monoclinic lithium hexafluorozirconate [P2_1/c]; r2SCAN; ratio of bulk modulus to shear modulus: 2.20; longitudinal elastic wave velocity (v_l): 5.28 km/s; shear sound velocity: 2.81 km/s; Debye sound velocity v_D: 3.14 km/s; T_D: 426 K; κ_L,min: 1.3 W/mK
Sr2La2MgMnO8 [C2/m]; r2SCAN+U; ratio of bulk modulus to shear modulus: 1.67; longitudinal elastic wave velocity (v_l): 6.55 km/s; shear sound velocity: 3.78 km/s; Debye sound velocity v_D: 4.20 km/s; T_D: 528 K; κ_L,min: 1.4 W/mK
BaFe2O4 [Cmc21]; r2SCAN+U; ratio of bulk modulus to shear modulus: 2.27; longitudinal elastic wave velocity (v_l): 4.94 km/s; shear sound velocity: 2.60 km/s; Debye sound velocity v_D: 2.91 km/s; T_D: 347 K; κ_L,min: 0.91 W/mK
K2(HF)4(HF2)F [P21/c]; r2SCAN; ratio of bulk modulus to shear modulus: 2.21; longitudinal elastic wave velocity (v_l): 3.89 km/s; shear sound velocity: 2.06 km/s; Debye sound velocity v_D: 2.31 km/s; T_D: 301 K; κ_L,min: 0.86 W/mK
Ti4Fe2As3 [Amm2]; r2SCAN (remark: metallic, and in good metals electrons carry most of the heat); ratio of bulk modulus to shear modulus: 1.73; longitudinal elastic wave velocity (v_l): 6.29 km/s; shear sound velocity: 3.59 km/s; Debye sound velocity v_D: 3.99 km/s; T_D: 485 K; κ_L,min: 1.3 W/mK
CaYPd2 [Fm-3m]; r2SCAN (remark: metallic, and in good metals electrons carry most of the heat); ratio of bulk modulus to shear modulus: 2.58; longitudinal elastic wave velocity (v_l): 4.25 km/s; shear sound velocity: 2.15 km/s; Debye sound velocity v_D: 2.41 km/s; T_D: 258 K; κ_L,min: 0.62 W/mK
Na4CaSi2Se6 [C2]; r2SCAN; ratio of bulk modulus to shear modulus: 1.50; longitudinal elastic wave velocity (v_l): 3.92 km/s; shear sound velocity: 2.33 km/s; Debye sound velocity v_D: 2.58 km/s; T_D: 263 K; κ_L,min: 0.56 W/mK
double perovskite Sr2EuSbO6; r2SCAN; ratio of bulk modulus to shear modulus: 2.11; longitudinal elastic wave velocity (v_l): 5.98 km/s; shear sound velocity: 3.22 km/s; Debye sound velocity v_D: 3.60 km/s; T_D: 440 K; κ_L,min: 1.2 W/mK
Ti5B2Te [I4/mcm]; r2SCAN (remark: metallic, and in good metals electrons carry most of the heat); ratio of bulk modulus to shear modulus: 1.70; longitudinal elastic wave velocity (v_l): 6.81 km/s; shear sound velocity: 3.91 km/s; Debye sound velocity v_D: 4.35 km/s; T_D: 532 K; κ_L,min: 1.4 W/mK
Ca2ZrVO6 [P2_1/c]; r2SCAN+U; ratio of bulk modulus to shear modulus: 1.87; longitudinal elastic wave velocity (v_l): 8.23 km/s; shear sound velocity: 4.60 km/s; Debye sound velocity v_D: 5.12 km/s; T_D: 668 K; κ_L,min: 1.9 W/mK
Ta2Nb3W2 [C2/m]; r2SCAN (remark: metallic, and in good metals electrons carry most of the heat); ratio of bulk modulus to shear modulus: 3.86; longitudinal elastic wave velocity (v_l): 4.59 km/s; shear sound velocity: 2.01 km/s; Debye sound velocity v_D: 2.27 km/s; T_D: 261 K; κ_L,min: 0.72 W/mK
TlTbP2Se6 [P2_1]; r2SCAN+rVV10; ratio of bulk modulus to shear modulus: 1.90; longitudinal elastic wave velocity (v_l): 2.96 km/s; shear sound velocity: 1.65 km/s; Debye sound velocity v_D: 1.83 km/s; T_D: 184 K; κ_L,min: 0.40 W/mK
ordered Hf0.5Ti0.5I3 [C2/m]; r2SCAN+U+rVV10; ratio of bulk modulus to shear modulus: 1.54; longitudinal elastic wave velocity (v_l): 2.08 km/s; shear sound velocity: 1.23 km/s; Debye sound velocity v_D: 1.36 km/s; T_D: 120 K; κ_L,min: 0.22 W/mK
Lu2FeB6 [Pbam]; r2SCAN (remark: metallic, and in good metals electrons carry most of the heat); ratio of bulk modulus to shear modulus: 1.05; longitudinal elastic wave velocity (v_l): 7.32 km/s; shear sound velocity: 4.74 km/s; Debye sound velocity v_D: 5.20 km/s; T_D: 727 K; κ_L,min: 2.1 W/mK
MgAuZn [P63/mmc]; r2SCAN (remark: metallic, and in good metals electrons carry most of the heat); ratio of bulk modulus to shear modulus: 2.55; longitudinal elastic wave velocity (v_l): 3.83 km/s; shear sound velocity: 1.94 km/s; Debye sound velocity v_D: 2.18 km/s; T_D: 252 K; κ_L,min: 0.65 W/mK
Sc3Bi2Se [C2/m]; r2SCAN+rVV10 (remark: metallic, and in good metals electrons carry most of the heat); ratio of bulk modulus to shear modulus: 1.68; longitudinal elastic wave velocity (v_l): 4.24 km/s; shear sound velocity: 2.44 km/s; Debye sound velocity v_D: 2.71 km/s; T_D: 278 K; κ_L,min: 0.60 W/mK
YSc3As4 [Cmmm]; r2SCAN (remark: metallic, and in good metals electrons carry most of the heat); ratio of bulk modulus to shear modulus: 1.49; longitudinal elastic wave velocity (v_l): 5.77 km/s; shear sound velocity: 3.44 km/s; Debye sound velocity v_D: 3.81 km/s; T_D: 407 K; κ_L,min: 0.91 W/mK
AgSb2F11 [I4/mcm]; r2SCAN; ratio of bulk modulus to shear modulus: 4.21; longitudinal elastic wave velocity (v_l): 3.06 km/s; shear sound velocity: 1.30 km/s; Debye sound velocity v_D: 1.47 km/s; T_D: 175 K; κ_L,min: 0.50 W/mK
BaCuF6 [P-1]; r2SCAN; ratio of bulk modulus to shear modulus: 2.20; longitudinal elastic wave velocity (v_l): 3.90 km/s; shear sound velocity: 2.08 km/s; Debye sound velocity v_D: 2.32 km/s; T_D: 291 K; κ_L,min: 0.79 W/mK
Hf2Co2Pt2ZnAl [P-4m2]; r2SCAN (remark: metallic, and in good metals electrons carry most of the heat); ratio of bulk modulus to shear modulus: 2.55; longitudinal elastic wave velocity (v_l): 4.57 km/s; shear sound velocity: 2.32 km/s; Debye sound velocity v_D: 2.60 km/s; T_D: 313 K; κ_L,min: 0.83 W/mK
ScMn2Ga4 [I4/mmm]; r2SCAN (remark: metallic, and in good metals electrons carry most of the heat); ratio of bulk modulus to shear modulus: 1.60; longitudinal elastic wave velocity (v_l): 5.07 km/s; shear sound velocity: 2.96 km/s; Debye sound velocity v_D: 3.28 km/s; T_D: 391 K; κ_L,min: 0.98 W/mK
γ-germanium telluride [Pnma]; r2SCAN+rVV10; ratio of bulk modulus to shear modulus: 0.90; longitudinal elastic wave velocity (v_l): 3.38 km/s; shear sound velocity: 2.26 km/s; Debye sound velocity v_D: 2.47 km/s; T_D: 246 K; κ_L,min: 0.49 W/mK [lab value: GeTe (R3m): longitudinal speed of sound = 3.3 km/s (polycrystal, resonant ultrasound spectroscopy), transverse speed of sound = 1.8 km/s (polycrystal, resonant ultrasound spectroscopy), mean speed of sound = 2.19 km/s (polycrystal, 295 K, ultrasonic pulse-echo); GeTe (trigonal, distorted NaCl, R3m): Debye temperature = 205 K (calorimetric, three-dimensional Debye fit, 50 K to room temperature)]
Ho3Ni6Si2 [Im-3m]; r2SCAN (remark: metallic, and in good metals electrons carry most of the heat); ratio of bulk modulus to shear modulus: 1.73; longitudinal elastic wave velocity (v_l): 5.06 km/s; shear sound velocity: 2.89 km/s; Debye sound velocity v_D: 3.21 km/s; T_D: 389 K; κ_L,min: 1.0 W/mK
Ta3V8W [P3m1]; r2SCAN (remark: metallic, and in good metals electrons carry most of the heat); ratio of bulk modulus to shear modulus: 2.79; longitudinal elastic wave velocity (v_l): 5.52 km/s; shear sound velocity: 2.72 km/s; Debye sound velocity v_D: 3.06 km/s; T_D: 371 K; κ_L,min: 1.0 W/mK